{"compound": "rhombohedral SnCdPb2Te4", "space_group": "#166", "method": "DFT (PBEsol)", "cell volume per atom [Å³ per atom]": 31.1}
{"compound": "triclinic OsSi4P4", "space_group": "#1", "method": "r2SCAN meta-GGA", "cell volume per atom [Å³ per atom]": 16.9}
{"compound": "tetragonal In5P4As", "space_group": "#119", "method": "r2SCAN meta-GGA", "cell volume per atom [Å³ per atom]": 26.3}
{"compound": "SiP", "space_group": "R-3m", "system": "at 4.5 GPa", "experiment": "SiP (Cmc21) at ambient pressure: volume = 20.64 Å³/atom (293 K, diffraction)", "method": "r2SCAN+D3(BJ)", "cell volume per atom [Å³ per atom]": 18.5}
{"compound": "tetragonal SnBaF4", "space_group": "#123", "method": "SevenNet-l3i5 (machine-learned potential)", "cell volume per atom [Å³ per atom]": 18.7}
{"compound": "fct PtCo", "system": "+2% [001] uniaxial strain", "experiment": "unstrained PtCo (P4/mmm): volume = 13.34 Å³/atom (diffraction)", "method": "DFT (PBEsol)", "cell volume per atom [Å³ per atom]": 13.1}
{"compound": "tetragonal In3P2Sb", "space_group": "#119", "system": "at 2 gigapascals", "method": "DFT (PBEsol)", "cell volume per atom [Å³ per atom]": 27.3}
{"compound": "rhombohedral SnGePAs", "space_group": "#160", "method": "r2SCAN+SOC", "cell volume per atom [Å³ per atom]": 25.0}